- cubic O3SrTi: GW (G0W0 from PBE) computed VBM–CBM gap 3.2 eV; vs observed: band gap = 3.3 eV (perovskite)
- GaAlN2 (P3m1): DFT (LDA) computed VBM–CBM gap 3.0 eV